First-principles data

Compound, Space group, System, experiment, Theory, Remark, Result
GeAs (germanium arsenide), R3m, -, -, r²SCAN, -, volume 25.3 Å³ per atom
Y4Al2O, I4/mmm, -, -, r²SCAN, -, density 4.19 g/cm³; energy above competing phases 81 meV/atom; cohesive energy 4.91 eV/atom; states at Fermi level 0.33 per eV per atom
Ta4BeB3(013) slab, Pmm2, -, -, r²SCAN, -, surface energy 3.73 J/m²
pyrite-type osmium disulfide, Pa-3, -, formation enthalpy = -34.9 kcal/mol (298 K), r²SCAN, -, energy of formation -0.50 eV per atom
niobium tin carbide MAX phase, -, -, Young's modulus = 216 GPa, r²SCAN, -, shear modulus 85 GPa; Young's modulus 220 GPa
Ca3Hf2O7, Ccce, -, -, r²SCAN, -, volume 13.5 Å³ per atom
NdTiGe, P4/nmm, -, volume = 22.06 Å³/atom (diffraction), r²SCAN, -, volume 22.7 Å³ per atom
Cu3SiO4, Cmme, -, -, r2SCAN+U, -, largest altermagnetic splitting 0.17 eV; mean altermagnetic splitting 0.026 eV; lead of the best altermagnetic order over the best other 0.3 meV per magnetic atom
Al2VO5, Cmcm, -, -, r2SCAN+rVV10, -, density 3.85 g/cm³; energy above competing phases 58 meV/atom; cohesive energy 6.39 eV/atom
Li8Ti4O11, P1, -, -, r²SCAN, -, energy of formation -2.72 eV per atom
Ac2Co2O3Se2, I4/mmm, -, -, r²SCAN, -, volume 18.1 Å³ per atom
Ce2Ni5Ga5, Pmmm, -, -, r²SCAN, not an altermagnet, spin polarisation of a current along its best direction 0.00 %; largest altermagnetic splitting 0.00 eV; mean altermagnetic splitting 0.000 eV
Sr2CuGaO3S, P4/nmm, -, -, the RPA on formation and cohesion (on r2SCAN's orbitals), -, cohesive energy by the RPA 4.65 eV per atom; formation energy by the RPA -2.26 eV per atom
TiSn2O6, Pbcn, spin-restricted, -, r²SCAN, -, shear modulus 95.2 GPa; Young's modulus 248 GPa
Ca6Co3RuO12, R32, -, -, derived from the RPA on the spins' coupling (on r2SCAN+U's orbitals), -, lead of the best antiparallel order over parallel spins by the RPA 6.4 meV per magnetic atom
Th5Si6, Cmmm, -, -, r²SCAN, -, bulk modulus 104 GPa